DFT results

trigonal Ag5CuSn6 (P-3m1, trigonal), ε_biax = -0.5% in the (0001) plane
functional: PBE+D3(BJ)
remark: doubtful
E_strained − E_unstrained: 0.526 meV atom⁻¹

PdCoGaAl (P4mm)
functional: LAK
remark: doubtful: it includes the strain energy of another functional's geometry
formation enthalpy: -0.43 eV atom⁻¹

CdHgZnS3 (P3m1)
functional: DFT-PBEsol
CBM effective mass: 0.07 m0

Zn4ZrP2Bi2 (P4/mmm)
functional: MACE-MPA-0 (machine-learned potential)
remark: without LO-TO splitting
maximum zone-center phonon frequency (no LO-TO splitting): 312 cm-1

trigonal MgZn5STe5 (P3m1, trigonal)
functional: DFT-r2SCAN
C13: 28.36 GPa
C33: 100.9 GPa
C44: 17.36 GPa
Hill-averaged Poisson ratio: 0.309
aggregate compressional wave velocity VP: 3.923 km/s
S-wave velocity of the polycrystalline material: 2.061 km/s

tetragonal aluminum orthotantalate (P-4m2, tetragonal), under 16 GPa
functional: DFT-PBE
remark: doubtful
orientationally averaged effective hole mass (harmonic average): 1.101 m0

trigonal InGaNSb (P3m1, trigonal)
functional: PBE+D3
density of states N(E) averaged over approximately EF ± 0.2 eV: 0.209 states/eV per atom

MoSSe, 2D sheet, +6% equibiaxial in-plane strain
functional: DFT-r2SCAN
remark: doubtful
E_vac − E_VBM: 5.38 eV

orthorhombic Ba2BiNbO6 (Pmm2, orthorhombic)
functional: rVV10
remark: doubtful
orientationally averaged effective hole mass (harmonic average): 1.080 m0

PtPdSi (F-43m)
functional: PW91
lowest optical phonon frequency at Γ (imaginary shown as negative): 167.4 cm-1

orthorhombic Na4AgF3Br2 (Immm, orthorhombic), +2% uniaxial strain parallel to [010]
functional: DFT-PBEsol
calculated bandgap energy: 1.55 eV

Cu3Au-type Pt3Zn
functional: AM05
mean atomic volume: 14.5 Å3/atom
measured: volume = 14.75 Å³/atom (diffraction)

tetragonal W2CoAl5 (P4/mmm, tetragonal)
functional: MACE-MPA-0 (machine-learned potential)
mean atomic volume: 14.2 Å3/atom

ZnNi2O4 spinel
functional: LDA+U
density of states N(E) averaged over approximately EF ± 0.4 eV: 0.404 states/eV per atom
spin polarization near EF: 99.98 %
largest atomic spin magnetic moment: 1.311 μB

tetragonal InYAl2N4 (P-42m, tetragonal)
functional: DFT-PBE
Debye temperature derived from elastic moduli: 482.9 K

monoclinic PtPdGeSi (Pm, monoclinic)
functional: DFT-r2SCAN
remark: doubtful: it includes the strain energy of another functional's geometry
formation enthalpy: -0.52 eV atom⁻¹